Relaxed structures from a DFT study of K on B's site in BP (F-43m)

They can include metastable forms and reference structures, such as a clean host or a free molecule. Learned potentials proposed many of the starting structures, and made any amorphous part.

A periodic cell (B26KP27), relaxed in HSE06:
54
Lattice="-6.8043 0 6.8043 0 6.8043 6.8043 -6.8043 6.8043 0" pbc="T T T"
K -6.804 6.808 0.875
P -3.401 3.405 3.326
P -5.694 5.697 3.325
P -7.912 7.916 3.325
B -2.252 2.258 4.451
B -4.55 4.551 4.451
B -6.803 6.807 4.502
P -5.672 3.433 5.598
P -7.933 5.676 5.634
P -3.434 5.677 5.596
P -10.172 7.936 5.596
P -5.673 7.938 5.634
P -7.934 10.18 5.598
B -4.49 2.311 6.642
B -2.312 4.498 6.642
B -6.792 4.546 6.774
B -9.064 6.816 6.774
B -4.542 6.798 6.774
B -6.814 9.068 6.774
P -7.926 3.403 7.881
P -10.209 5.683 7.882
P -5.673 5.677 7.912
P -7.933 7.936 7.912
P -3.397 7.93 7.882
P -5.68 10.211 7.881
P -10.205 10.209 8.045
P -11.982 8.435 8.205
P -8.429 11.983 8.205
B -9.064 4.546 9.022
B -4.542 9.068 9.022
B -6.764 2.352 9.074
B -4.574 4.577 9.113
B -11.263 6.844 9.075
B -6.803 6.807 9.056
B -2.343 6.77 9.075
B -9.033 9.037 9.113
B -6.842 11.262 9.074
P -7.942 5.669 10.172
P -10.167 7.918 10.244
P -5.665 7.945 10.172
P -7.912 10.167 10.246
P -12.498 10.251 10.246
P -10.244 12.5 10.244
B -6.807 4.561 11.328
B -9.054 6.803 11.322
B -4.552 6.811 11.322
B -11.332 9.084 11.344
B -6.799 9.053 11.328
B -9.078 11.334 11.344
P -7.955 7.953 12.388
P -12.456 12.465 12.389
P -10.205 10.209 12.484
B -9.054 9.058 13.547
B -11.356 11.36 13.547

A periodic cell (B26KP27, charge +2), relaxed in HSE06 with forces of up to 0.13 eV/Å left:
54
Lattice="-6.8043 0 6.8043 0 6.8043 6.8043 -6.8043 6.8043 0" pbc="T T T"
B -4.537 4.528 0.036
B -0.025 2.262 2.272
B -6.768 4.527 2.267
B -2.269 4.506 2.259
B -4.526 6.742 2.275
P -3.405 3.383 3.388
P -5.675 5.663 3.407
P -7.936 7.914 3.398
B -4.534 0.038 4.517
B -2.27 2.259 4.53
B -4.542 4.505 4.532
B -0.037 4.515 4.514
B -2.293 6.719 4.504
B -6.809 6.79 4.537
B -9.08 4.53 4.552
B -4.555 9.073 4.557
P -5.683 3.386 5.672
P -3.425 5.649 5.667
P -7.941 5.66 5.662
P -10.195 7.926 5.669
P -5.681 7.925 5.661
P -7.938 10.185 5.668
K -6.916 0.154 6.784
B -4.524 2.264 6.784
B -6.81 4.524 6.798
B -2.286 4.507 6.776
B -9.069 6.792 6.803
B -4.55 6.79 6.796
B -6.808 9.058 6.801
B -2.304 9.08 6.815
P -7.933 3.382 7.911
P -10.192 5.66 7.929
P -5.683 5.661 7.92
P -7.937 7.925 7.922
P -3.418 7.918 7.915
P -5.681 10.191 7.924
P -10.213 10.197 7.972
P -12.117 8.232 8.288
P -8.257 12.143 8.252
B -4.566 4.538 9.072
B -6.811 6.791 9.059
B -2.286 6.821 9.07
B -9.052 9.057 9.066
B -4.538 9.063 9.062
P -7.942 5.65 10.17
P -5.679 7.928 10.171
P -10.19 7.964 10.225
P -12.487 10.202 10.207
P -7.942 10.201 10.203
P -10.23 12.45 10.214
B -6.777 9.075 11.3
P -8.392 8.335 11.999
P -12.167 12.163 12.145
P -10.228 10.213 12.503

A periodic cell (B26KP27, charge +2), relaxed in HSE06 with forces of up to 0.18 eV/Å left:
54
Lattice="-6.8043 0 6.8043 0 6.8043 6.8043 -6.8043 6.8043 0" pbc="T T T"
K -6.915 6.889 0.505
P -5.702 5.686 3.337
P -7.919 7.902 3.342
P -3.407 3.391 3.351
B -4.545 0.025 4.524
B -2.262 2.247 4.469
B -6.761 2.262 4.515
B -4.555 4.535 4.466
B -0.04 4.529 4.525
B -2.282 6.746 4.508
B -6.81 6.793 4.508
B -4.54 9.066 4.55
P -5.671 3.428 5.628
P -7.937 5.666 5.644
P -3.448 5.657 5.625
P -10.173 7.927 5.625
P -5.683 7.921 5.644
P -7.945 10.159 5.627
B -4.503 2.292 6.677
B -2.312 4.49 6.676
B -6.803 4.537 6.784
B -9.066 6.798 6.784
B -4.554 6.787 6.783
B -6.816 9.05 6.785
B -2.284 9.073 6.813
B -4.545 11.332 6.813
P -7.925 3.403 7.905
P -10.201 5.674 7.904
P -5.679 5.663 7.919
P -7.939 7.922 7.918
P -3.42 7.909 7.905
P -5.691 10.184 7.904
P -10.21 10.195 8.036
P -12.015 8.385 8.227
P -8.398 11.999 8.225
B -9.075 4.526 9.043
B -4.544 9.059 9.043
B -6.785 2.313 9.072
B -4.575 4.557 9.103
B -11.305 6.805 9.06
B -6.81 6.793 9.056
B -2.328 6.771 9.073
B -9.044 9.028 9.101
B -6.823 11.287 9.058
P -7.941 5.657 10.169
P -10.194 7.922 10.224
P -5.674 7.925 10.169
P -12.487 10.223 10.234
P -7.934 10.177 10.227
P -10.239 12.466 10.235
B -9.082 11.325 11.356
P -8.192 8.174 12.181
P -12.311 12.295 12.272
P -10.219 10.202 12.49

A periodic cell (B26KP27, charge +1, net moment 3 μB), relaxed in HSE06:
54
Lattice="-6.8043 0 6.8043 0 6.8043 6.8043 -6.8043 6.8043 0" pbc="T T T"
K -6.59 6.59 0.352
B -2.279 0.036 2.265
P -3.387 3.407 3.359
P -5.663 5.683 3.363
P -7.914 7.934 3.361
B -4.505 0.041 4.488
B -6.768 2.27 4.51
B -2.25 2.272 4.495
B -9.052 4.536 4.526
B -4.521 4.542 4.496
B -6.788 6.808 4.508
P -5.658 3.415 5.629
P -7.918 5.674 5.636
P -3.393 5.678 5.63
P -10.179 7.94 5.631
P -5.654 7.937 5.636
P -7.919 10.2 5.633
B -4.496 2.299 6.716
B -2.276 4.515 6.718
B -9.057 2.274 6.794
B -11.294 4.508 6.785
B -6.784 4.543 6.776
B -9.05 6.811 6.772
B -4.522 6.803 6.776
B -6.791 9.069 6.773
P -7.916 3.412 7.898
P -10.183 5.684 7.894
P -5.654 5.674 7.903
P -7.921 7.94 7.903
P -3.39 7.936 7.898
P -10.19 10.209 7.9
P -5.665 10.203 7.894
P -12.045 8.378 8.285
P -8.367 12.052 8.298
B -9.057 4.542 9.039
B -4.528 4.546 9.047
B -6.786 6.807 9.038
B -4.52 9.077 9.039
B -6.819 2.3 9.067
B -11.279 6.798 9.083
B -9.047 9.066 9.05
B -6.779 11.297 9.085
P -7.92 5.679 10.16
P -10.168 7.938 10.196
P -5.658 7.941 10.16
P -12.464 10.212 10.18
P -7.919 10.186 10.197
P -10.193 12.482 10.18
B -6.824 4.525 11.294
B -9.052 6.79 11.313
B -11.321 9.071 11.329
P -12.131 12.153 12.081
P -8.078 8.1 12.277
P -10.173 10.192 12.457

A periodic cell (B26KP27, charge +3, net moment 1 μB), relaxed in DD-RSH-CAM with forces of up to 0.11 eV/Å left:
54
Lattice="-6.8043 0 6.8043 0 6.8043 6.8043 -6.8043 6.8043 0" pbc="T T T"
B -2.291 2.272 0.049
B -4.529 4.516 0.046
B -2.292 0.036 2.274
B -4.542 2.269 2.273
B -0.048 2.27 2.273
B -6.777 4.519 2.274
B -2.281 4.523 2.273
B -4.531 6.756 2.274
P -3.412 3.396 3.399
P -5.685 5.67 3.41
P -7.943 7.925 3.41
B -4.535 0.039 4.516
B -6.777 2.269 4.517
B -2.278 2.268 4.533
B -4.545 4.524 4.534
B -0.045 4.52 4.515
B -6.814 6.797 4.536
B -2.286 6.754 4.518
B -4.551 9.061 4.542
P -5.688 3.409 5.672
P -7.943 5.667 5.659
P -3.429 5.67 5.671
P -10.197 7.925 5.67
P -5.685 7.927 5.659
P -7.939 10.187 5.672
B -4.537 2.268 6.768
B -6.818 4.537 6.798
B -2.287 4.522 6.769
B -9.072 6.794 6.797
B -4.555 6.801 6.798
B -6.809 9.058 6.798
P -7.941 3.414 7.927
P -10.192 5.669 7.926
P -5.686 5.668 7.915
P -7.941 7.926 7.915
P -3.437 7.925 7.928
P -5.687 10.181 7.926
P -10.216 10.199 7.96
P -12.159 8.252 8.266
P -8.28 12.145 8.272
B -4.563 4.542 9.057
B -6.814 6.797 9.051
B -9.064 9.051 9.057
P -7.937 5.672 10.173
P -5.69 7.923 10.172
P -10.209 7.951 10.198
P -12.471 10.201 10.196
P -7.96 10.195 10.196
P -10.223 12.444 10.198
B -9.075 11.335 11.346
P -8.32 8.298 12.103
P -12.098 12.091 12.088
P -10.215 10.197 12.472
K -6.805 6.777 13.553

A periodic cell (B26KP27, charge +2, net moment 2 μB), relaxed in DD-RSH-CAM:
54
Lattice="-6.8043 0 6.8043 0 6.8043 6.8043 -6.8043 6.8043 0" pbc="T T T"
B -2.272 2.276 0.007
B -4.531 4.533 0.008
K -6.808 6.816 0.526
P -5.697 5.7 3.343
P -7.909 7.914 3.343
P -3.401 3.405 3.354
B -4.535 0.045 4.519
B -6.76 2.269 4.521
B -2.254 2.259 4.469
B -4.548 4.55 4.469
B -0.041 4.54 4.523
B -6.803 6.807 4.513
B -2.267 6.764 4.519
B -9.073 4.535 4.554
B -4.533 9.078 4.554
P -5.666 3.442 5.63
P -7.929 5.679 5.647
P -3.441 5.672 5.627
P -10.165 7.941 5.628
P -5.677 7.934 5.647
P -7.94 10.171 5.63
B -4.495 2.306 6.681
B -2.306 4.503 6.681
B -6.796 4.55 6.787
B -9.059 6.812 6.786
B -4.547 6.801 6.786
B -6.81 9.063 6.787
P -7.919 3.416 7.905
P -10.194 5.689 7.905
P -5.673 5.677 7.919
P -7.933 7.936 7.919
P -3.412 7.924 7.905
P -5.686 10.197 7.905
P -10.205 10.209 8.031
P -12.009 8.404 8.232
P -8.399 12.014 8.231
B -9.07 4.539 9.045
B -4.536 9.074 9.045
B -6.784 2.321 9.073
B -4.568 4.57 9.104
B -11.292 6.822 9.072
B -6.803 6.807 9.056
B -2.315 6.79 9.073
B -9.038 9.043 9.103
B -6.821 11.294 9.071
P -7.937 5.672 10.168
P -10.186 7.936 10.23
P -5.669 7.941 10.168
P -12.48 10.23 10.232
P -7.93 10.188 10.231
P -10.224 12.481 10.231
P -8.141 8.144 12.227
P -12.274 12.279 12.234
P -10.205 10.209 12.487

A periodic cell (B26KP27, charge -1, net moment 1 μB), relaxed in DD-RSH-CAM with forces of up to 0.10 eV/Å left:
54
Lattice="-6.8043 0 6.8043 0 6.8043 6.8043 -6.8043 6.8043 0" pbc="T T T"
K -6.811 6.817 0.872
P -3.4 3.405 3.343
P -5.681 5.687 3.348
P -7.923 7.929 3.35
B -2.258 2.266 4.482
B -4.542 4.545 4.482
B -6.802 6.807 4.514
P -5.677 3.412 5.609
P -7.937 5.672 5.64
P -3.409 5.681 5.607
P -10.195 7.934 5.609
P -5.667 7.943 5.64
P -7.927 10.204 5.61
B -4.511 2.296 6.671
B -2.29 4.515 6.671
B -6.793 4.539 6.777
B -9.071 6.816 6.777
B -4.533 6.798 6.777
B -6.811 9.076 6.777
P -7.925 3.394 7.892
P -10.217 5.684 7.892
P -5.667 5.673 7.912
P -7.937 7.943 7.911
P -3.387 7.93 7.893
P -10.204 10.21 7.948
P -5.678 10.221 7.891
P -11.953 8.465 8.306
P -8.453 11.956 8.304
B -9.065 4.544 9.027
B -6.802 6.808 9.05
B -4.538 9.07 9.027
B -6.787 2.34 9.101
B -4.552 4.557 9.082
B -11.278 6.821 9.097
B -2.328 6.793 9.1
B -9.052 9.058 9.082
B -6.815 11.278 9.097
P -7.938 5.671 10.174
P -10.165 7.926 10.228
P -5.665 7.944 10.174
P -7.919 10.168 10.229
P -12.487 10.252 10.232
P -10.244 12.492 10.23
B -6.794 4.557 11.325
B -9.057 6.816 11.318
B -4.547 6.799 11.32
B -11.33 9.085 11.343
B -6.81 9.059 11.323
B -9.077 11.334 11.343
P -7.952 7.951 12.386
P -12.458 12.47 12.391
P -10.204 10.209 12.482
B -9.051 9.056 13.549
B -11.356 11.362 13.549

A periodic cell (B26KP27, charge -2), relaxed in DD-RSH-CAM with forces of up to 0.13 eV/Å left:
54
Lattice="-6.8043 0 6.8043 0 6.8043 6.8043 -6.8043 6.8043 0" pbc="T T T"
K -6.811 6.819 0.856
P -3.401 3.404 3.345
P -5.674 5.677 3.354
P -7.934 7.937 3.358
B -2.266 2.271 4.495
B -4.537 4.539 4.493
B -6.803 6.807 4.511
P -5.682 3.394 5.605
P -7.943 5.668 5.633
P -3.392 5.683 5.604
P -10.216 7.93 5.606
P -5.663 7.946 5.633
P -7.924 10.219 5.606
B -4.528 2.284 6.68
B -2.277 4.523 6.678
B -6.794 4.535 6.768
B -9.076 6.816 6.769
B -4.53 6.796 6.768
B -6.812 9.079 6.768
P -7.926 3.389 7.887
P -10.222 5.683 7.888
P -5.664 5.668 7.903
P -7.942 7.946 7.903
P -3.383 7.929 7.888
P -10.205 10.21 7.864
P -5.679 10.224 7.886
P -11.927 8.491 8.374
P -8.481 11.928 8.369
B -9.067 4.542 9.021
B -4.538 4.542 9.049
B -6.803 6.807 9.037
B -9.067 9.073 9.047
B -4.538 9.07 9.021
B -6.807 2.33 9.104
B -11.287 6.803 9.099
B -2.321 6.81 9.102
B -6.798 11.286 9.099
P -7.937 5.671 10.166
P -10.17 7.934 10.199
P -5.668 7.941 10.166
P -12.481 10.247 10.202
P -7.928 10.173 10.199
P -10.241 12.485 10.202
B -6.782 4.547 11.309
B -9.065 6.828 11.302
B -4.543 6.784 11.306
B -11.33 9.084 11.332
B -6.824 9.068 11.305
B -9.079 11.333 11.331
P -7.955 7.956 12.37
P -12.458 12.464 12.381
P -10.203 10.208 12.469
B -9.055 9.059 13.539
B -11.353 11.356 13.539

A periodic cell (B26KP27, charge +4), relaxed in DD-RSH-CAM with forces of up to 0.14 eV/Å left:
54
Lattice="-6.8043 0 6.8043 0 6.8043 6.8043 -6.8043 6.8043 0" pbc="T T T"
B -2.292 2.274 0.074
B -4.526 4.513 0.067
B -2.288 0.045 2.273
B -4.546 2.266 2.295
B -0.058 2.271 2.273
B -6.77 4.519 2.274
B -2.28 4.529 2.294
B -4.537 6.752 2.271
P -3.412 3.397 3.411
P -5.684 5.667 3.417
P -7.945 7.93 3.42
B -4.535 0.017 4.527
B -6.79 2.269 4.532
B -2.28 2.267 4.542
B -4.544 4.526 4.54
B -0.028 4.52 4.527
B -6.814 6.797 4.536
B -2.286 6.776 4.53
B -4.558 9.048 4.518
P -5.696 3.414 5.675
P -7.942 5.669 5.658
P -3.43 5.68 5.673
P -10.197 7.915 5.674
P -5.685 7.924 5.658
P -7.93 10.183 5.675
B -4.545 2.262 6.762
B -6.821 4.541 6.8
B -2.282 4.528 6.765
B -9.069 6.791 6.798
B -4.557 6.804 6.799
B -6.806 9.054 6.799
P -7.945 3.432 7.934
P -10.18 5.669 7.931
P -5.688 5.672 7.913
P -7.937 7.922 7.913
P -3.451 7.928 7.934
P -10.216 10.197 7.941
P -5.685 10.166 7.931
P -12.169 8.254 8.266
P -8.276 12.146 8.277
B -4.556 4.538 9.038
B -9.07 9.052 9.04
B -6.813 6.797 9.054
P -7.926 5.684 10.187
P -5.7 7.911 10.186
P -10.219 7.957 10.172
P -12.453 10.194 10.172
P -7.975 10.2 10.174
P -10.211 12.434 10.171
B -9.066 11.345 11.322
P -8.322 8.31 12.141
P -12.09 12.079 12.118
P -10.213 10.196 12.396
K -6.81 6.773 13.523

A periodic cell (B26KP27, net moment 2 μB), relaxed in DD-RSH-CAM with forces of up to 0.11 eV/Å left:
54
Lattice="-6.8043 0 6.8043 0 6.8043 6.8043 -6.8043 6.8043 0" pbc="T T T"
K -6.806 6.811 0.827
P -3.401 3.404 3.341
P -5.681 5.684 3.356
P -7.926 7.93 3.357
B -2.264 2.269 4.482
B -4.538 4.54 4.482
B -6.803 6.807 4.513
P -5.676 3.412 5.612
P -7.939 5.67 5.637
P -3.409 5.68 5.611
P -10.197 7.933 5.611
P -5.667 7.944 5.637
P -7.93 10.202 5.612
B -4.509 2.298 6.682
B -2.293 4.511 6.682
B -6.795 4.539 6.771
B -9.071 6.814 6.771
B -4.535 6.799 6.771
B -6.811 9.074 6.771
P -7.921 3.396 7.889
P -10.215 5.688 7.889
P -5.669 5.673 7.902
P -7.937 7.94 7.901
P -3.391 7.925 7.889
P -10.205 10.209 7.934
P -5.685 10.217 7.888
P -11.965 8.451 8.315
P -8.445 11.966 8.314
B -9.072 4.538 9.019
B -6.803 6.807 9.037
B -4.534 9.076 9.019
B -6.793 2.334 9.095
B -4.553 4.556 9.066
B -11.279 6.816 9.094
B -2.327 6.798 9.095
B -9.053 9.058 9.066
B -6.813 11.28 9.094
P -7.943 5.666 10.151
P -10.165 7.939 10.219
P -5.663 7.947 10.151
P -7.934 10.168 10.219
P -12.477 10.251 10.22
P -10.246 12.479 10.22
B -6.815 4.554 11.308
B -9.057 6.795 11.306
B -4.55 6.818 11.307
B -11.329 9.086 11.341
B -6.791 9.061 11.307
B -9.081 11.331 11.341
P -7.965 7.967 12.329
P -12.448 12.453 12.332
P -10.205 10.209 12.485
B -9.046 9.051 13.56
B -11.364 11.367 13.56

A periodic cell (B26KP27), relaxed in DD-RSH-CAM:
54
Lattice="-6.8043 0 6.8043 0 6.8043 6.8043 -6.8043 6.8043 0" pbc="T T T"
K -6.804 6.808 0.879
P -3.401 3.405 3.326
P -5.694 5.698 3.325
P -7.912 7.916 3.325
B -2.252 2.258 4.451
B -4.55 4.551 4.451
B -6.803 6.807 4.502
P -5.672 3.434 5.598
P -7.933 5.676 5.634
P -3.435 5.678 5.595
P -10.172 7.936 5.595
P -5.673 7.938 5.634
P -7.934 10.18 5.598
B -4.492 2.309 6.64
B -2.311 4.5 6.64
B -6.792 4.546 6.774
B -9.064 6.816 6.774
B -4.542 6.798 6.774
B -6.814 9.068 6.774
P -7.926 3.402 7.881
P -10.209 5.683 7.881
P -5.673 5.677 7.911
P -7.934 7.937 7.911
P -3.397 7.93 7.882
P -5.68 10.212 7.881
P -10.205 10.209 8.046
P -11.979 8.438 8.208
P -8.432 11.98 8.208
B -9.065 4.545 9.021
B -4.542 9.068 9.021
B -6.765 2.352 9.075
B -4.574 4.577 9.114
B -11.264 6.843 9.075
B -6.803 6.807 9.055
B -2.343 6.771 9.076
B -9.032 9.037 9.114
B -6.841 11.262 9.075
P -7.942 5.669 10.171
P -10.167 7.918 10.244
P -5.664 7.945 10.171
P -7.912 10.167 10.246
P -12.498 10.251 10.246
P -10.244 12.5 10.244
B -6.807 4.562 11.328
B -9.053 6.803 11.322
B -4.553 6.811 11.322
B -11.332 9.084 11.345
B -6.799 9.052 11.328
B -9.078 11.334 11.345
P -7.952 7.95 12.389
P -12.459 12.469 12.39
P -10.205 10.209 12.485
B -9.053 9.057 13.546
B -11.357 11.361 13.546

A periodic cell (B26KP27, charge +2), relaxed in DD-RSH-CAM with forces of up to 0.14 eV/Å left:
54
Lattice="-6.8043 0 6.8043 0 6.8043 6.8043 -6.8043 6.8043 0" pbc="T T T"
B -4.537 4.527 0.038
B -0.027 2.262 2.272
B -6.765 4.526 2.268
B -2.269 4.506 2.259
B -4.526 6.74 2.276
P -3.405 3.383 3.389
P -5.676 5.663 3.408
P -7.936 7.914 3.398
B -4.536 0.039 4.518
B -4.542 4.505 4.532
B -0.038 4.516 4.514
B -2.292 6.718 4.506
B -6.809 6.79 4.537
B -9.074 9.063 4.53
B -9.08 4.531 4.552
B -4.555 9.072 4.557
P -5.682 3.386 5.673
P -3.425 5.65 5.668
P -7.941 5.66 5.661
P -10.195 7.925 5.669
P -5.681 7.925 5.66
P -7.938 10.185 5.668
K -6.917 0.154 6.783
B -4.525 2.263 6.783
B -6.81 4.525 6.798
B -2.285 4.508 6.776
B -9.069 6.792 6.803
B -4.55 6.79 6.796
B -6.807 9.057 6.802
B -2.303 9.08 6.816
P -7.932 3.383 7.911
P -10.192 5.66 7.929
P -5.683 5.661 7.919
P -7.937 7.925 7.922
P -3.418 7.918 7.915
P -5.681 10.19 7.924
P -10.213 10.197 7.972
P -12.118 8.232 8.289
P -8.255 12.143 8.253
B -4.566 4.539 9.072
B -6.811 6.791 9.058
B -2.286 6.823 9.071
B -9.052 9.057 9.067
B -4.537 9.063 9.063
P -7.942 5.651 10.169
P -5.679 7.927 10.17
P -10.19 7.963 10.224
P -12.486 10.203 10.208
P -7.942 10.2 10.204
P -10.231 12.45 10.214
B -6.775 9.075 11.301
P -8.395 8.34 11.995
P -12.165 12.16 12.143
P -10.228 10.213 12.5

A periodic cell (B26KP27, charge +1, net moment 3 μB), relaxed in DD-RSH-CAM with forces of up to 0.11 eV/Å left:
54
Lattice="-6.8043 0 6.8043 0 6.8043 6.8043 -6.8043 6.8043 0" pbc="T T T"
K -6.586 6.583 0.354
B -2.277 0.038 2.264
P -3.387 3.408 3.36
P -5.665 5.684 3.361
P -7.913 7.935 3.36
B -4.505 0.041 4.488
B -6.769 2.269 4.512
B -2.25 2.272 4.494
B -9.05 4.535 4.529
B -4.523 4.543 4.495
B -6.789 6.809 4.508
P -5.659 3.417 5.628
P -7.917 5.675 5.637
P -3.395 5.679 5.628
P -10.178 7.94 5.63
P -5.655 7.936 5.637
P -7.918 10.199 5.631
B -4.498 2.298 6.713
B -2.275 4.516 6.715
B -9.056 2.273 6.798
B -11.296 4.511 6.786
B -6.784 4.543 6.777
B -9.051 6.811 6.773
B -4.521 6.804 6.776
B -6.791 9.069 6.773
P -7.916 3.413 7.899
P -10.184 5.684 7.894
P -5.653 5.674 7.902
P -7.921 7.94 7.903
P -3.392 7.936 7.899
P -10.191 10.21 7.9
P -5.665 10.204 7.894
P -12.041 8.384 8.29
P -8.373 12.049 8.304
B -9.058 4.542 9.04
B -4.526 4.546 9.046
B -6.786 6.806 9.039
B -9.049 9.067 9.049
B -4.521 9.078 9.04
B -6.82 2.299 9.067
B -11.283 6.796 9.081
B -6.779 11.299 9.083
P -7.922 5.679 10.159
P -10.169 7.941 10.195
P -5.658 7.943 10.159
P -12.456 10.212 10.18
P -7.923 10.186 10.196
P -10.191 12.475 10.181
B -6.825 4.526 11.295
B -9.052 6.791 11.314
B -11.32 9.069 11.332
P -12.122 12.143 12.071
P -8.078 8.1 12.28
P -10.173 10.192 12.456

A periodic cell (B26KP27, charge +1, net moment 1 μB), relaxed in DD-RSH-CAM with forces of up to 0.19 eV/Å left:
54
Lattice="-6.8043 0 6.8043 0 6.8043 6.8043 -6.8043 6.8043 0" pbc="T T T"
K -6.449 6.479 0.541
P -3.393 3.415 3.337
P -5.681 5.699 3.343
P -7.903 7.924 3.326
B -4.517 0.068 4.486
B -2.247 2.27 4.457
B -9.058 4.529 4.532
B -4.534 4.552 4.469
B -6.796 6.814 4.498
P -5.667 3.434 5.606
P -7.921 5.679 5.628
P -3.417 5.688 5.605
P -5.662 7.94 5.629
P -10.162 7.952 5.614
P -7.933 10.185 5.618
B -4.497 2.311 6.67
B -2.293 4.523 6.674
B -6.787 4.55 6.771
B -9.049 6.818 6.767
B -4.532 6.808 6.771
B -6.802 9.068 6.768
P -7.924 3.413 7.88
P -10.184 5.694 7.887
P -5.665 5.684 7.899
P -7.926 7.944 7.907
P -3.395 7.946 7.88
P -5.678 10.204 7.886
P -10.202 10.214 8.002
P -12.036 8.409 8.216
P -8.393 12.06 8.22
B -6.798 2.312 9.037
B -9.057 4.547 9.027
B -6.793 6.811 9.044
B -2.288 6.824 9.035
B -4.527 9.079 9.028
B -4.559 4.573 9.077
B -11.26 6.845 9.086
B -9.036 9.051 9.093
B -6.832 11.278 9.087
P -7.942 5.689 10.161
P -10.149 7.924 10.235
P -5.669 7.962 10.159
P -12.472 10.221 10.2
P -7.908 10.166 10.234
P -10.201 12.483 10.198
B -6.846 4.538 11.292
B -9.037 6.815 11.333
B -11.317 9.076 11.336
B -6.795 9.055 11.334
P -12.154 12.181 12.076
P -7.923 7.941 12.422
P -10.161 10.179 12.471
B -9.034 9.054 13.567
B -11.292 11.312 13.569

A periodic cell (B26KP27, charge +1, net moment 1 μB), relaxed in HSE06 with forces of up to 0.11 eV/Å left:
54
Lattice="-6.8043 0 6.8043 0 6.8043 6.8043 -6.8043 6.8043 0" pbc="T T T"
K -6.719 6.746 0.825
P -3.381 3.402 3.316
P -5.672 5.69 3.326
P -7.891 7.913 3.317
B -2.236 2.256 4.438
B -4.527 4.543 4.444
B -6.785 6.802 4.493
P -5.653 3.429 5.591
P -7.913 5.67 5.625
P -3.413 5.673 5.586
P -10.15 7.935 5.592
P -5.652 7.931 5.623
P -7.918 10.172 5.593
B -4.476 2.304 6.636
B -2.289 4.5 6.636
B -6.772 4.542 6.762
B -9.043 6.811 6.76
B -4.52 6.794 6.76
B -6.793 9.062 6.759
P -7.899 3.396 7.869
P -10.187 5.689 7.875
P -5.651 5.674 7.894
P -7.914 7.933 7.896
P -3.376 7.92 7.87
P -5.671 10.205 7.875
P -10.186 10.204 8.036
P -11.966 8.432 8.207
P -8.41 11.984 8.206
B -9.049 4.534 9.002
B -6.783 6.802 9.032
B -4.514 9.069 9.004
B -6.75 2.339 9.058
B -4.554 4.574 9.092
B -11.241 6.841 9.074
B -2.315 6.772 9.058
B -9.013 9.032 9.098
B -6.824 11.256 9.073
P -7.929 5.664 10.139
P -5.645 7.948 10.139
P -10.139 7.921 10.235
P -12.461 10.242 10.226
P -7.902 10.155 10.236
P -10.219 12.479 10.225
B -6.819 4.551 11.299
B -9.028 6.784 11.306
B -4.53 6.839 11.296
B -6.764 9.047 11.308
B -11.309 9.078 11.337
B -9.058 11.327 11.337
P -7.914 7.932 12.347
P -12.391 12.413 12.284
P -10.179 10.198 12.475
B -9.018 9.038 13.551
B -11.338 11.356 13.557

A periodic cell (B26KP27, charge +1, net moment 1 μB), relaxed in DD-RSH-CAM with forces of up to 0.13 eV/Å left:
54
Lattice="-6.8043 0 6.8043 0 6.8043 6.8043 -6.8043 6.8043 0" pbc="T T T"
K -6.732 6.755 0.832
P -3.382 3.398 3.314
P -5.671 5.689 3.325
P -7.89 7.911 3.317
B -2.234 2.255 4.437
B -4.524 4.544 4.441
B -6.783 6.802 4.493
P -5.649 3.43 5.589
P -7.913 5.67 5.623
P -3.413 5.673 5.589
P -10.149 7.934 5.587
P -5.652 7.934 5.623
P -7.916 10.17 5.591
B -4.474 2.301 6.631
B -2.284 4.5 6.631
B -6.772 4.54 6.759
B -9.043 6.811 6.759
B -4.522 6.793 6.761
B -6.794 9.061 6.76
P -7.899 3.398 7.87
P -10.186 5.687 7.873
P -5.652 5.671 7.894
P -7.914 7.931 7.896
P -3.375 7.92 7.868
P -5.668 10.205 7.871
P -10.186 10.203 8.042
P -11.96 8.433 8.207
P -8.411 11.979 8.206
B -9.05 4.534 9.004
B -6.78 6.802 9.032
B -4.515 9.068 9.001
B -6.748 2.34 9.057
B -4.555 4.574 9.096
B -11.238 6.839 9.072
B -2.317 6.77 9.059
B -9.01 9.029 9.1
B -6.822 11.253 9.07
P -7.926 5.663 10.137
P -5.642 7.947 10.139
P -10.138 7.92 10.236
P -12.466 10.244 10.228
P -7.9 10.155 10.237
P -10.221 12.482 10.227
B -6.817 4.553 11.302
B -9.027 6.779 11.306
B -4.533 6.836 11.299
B -6.761 9.046 11.31
B -11.308 9.08 11.336
B -9.059 11.326 11.337
P -7.915 7.931 12.345
P -12.412 12.432 12.298
P -10.181 10.2 12.478
B -9.016 9.039 13.55
B -11.344 11.363 13.553

A periodic cell (B26KP27, charge +1, atomic moments summing to 0.6 μB), relaxed in r2SCAN with forces of up to 0.16 eV/Å left:
54
Lattice="-6.8043 0 6.8043 0 6.8043 6.8043 -6.8043 6.8043 0" pbc="T T T"
K -6.732 6.755 0.832
P -3.382 3.398 3.314
P -5.671 5.689 3.325
P -7.89 7.911 3.317
B -2.234 2.255 4.437
B -4.524 4.544 4.441
B -6.783 6.802 4.493
P -5.649 3.43 5.589
P -7.913 5.67 5.623
P -3.413 5.673 5.589
P -10.149 7.934 5.587
P -5.652 7.934 5.623
P -7.916 10.17 5.591
B -4.474 2.301 6.631
B -2.284 4.5 6.631
B -6.772 4.54 6.759
B -9.043 6.811 6.759
B -4.522 6.793 6.761
B -6.794 9.061 6.76
P -7.899 3.398 7.87
P -10.186 5.687 7.873
P -5.652 5.671 7.894
P -7.914 7.931 7.896
P -3.375 7.92 7.868
P -5.668 10.205 7.871
P -10.186 10.203 8.042
P -11.96 8.433 8.207
P -8.411 11.979 8.206
B -9.05 4.534 9.004
B -6.78 6.802 9.032
B -4.515 9.068 9.001
B -6.748 2.34 9.057
B -4.555 4.574 9.096
B -11.238 6.839 9.072
B -2.317 6.77 9.059
B -9.01 9.029 9.1
B -6.822 11.253 9.07
P -7.926 5.663 10.137
P -5.642 7.947 10.139
P -10.138 7.92 10.236
P -12.466 10.244 10.228
P -7.9 10.155 10.237
P -10.221 12.482 10.227
B -6.817 4.553 11.302
B -9.027 6.779 11.306
B -4.533 6.836 11.299
B -6.761 9.046 11.31
B -11.308 9.08 11.336
B -9.059 11.326 11.337
P -7.915 7.931 12.345
P -12.412 12.432 12.298
P -10.181 10.2 12.478
B -9.016 9.039 13.55
B -11.344 11.363 13.553
